According to r2SCAN meta-GGA, Pb2ZnTeO6 (R3) has a cell volume per atom of 13 Å³/atom.

At the r²SCAN+rVV10 level, NaCuTe (P4/nmm, no. 129) shows a cell volume per atom of 22 Å³/atom. Measurements on it find a volume of 22.73 Å³/atom (diffraction).

According to r²SCAN+rVV10, Nd3HfSb5 (P63/mcm, no. 193) has a cell volume per atom of 27 Å³/atom.

At the r2SCAN meta-GGA level, LuTaC2 (R-3m, no. 166) shows a cell volume per atom of 12 Å³/atom.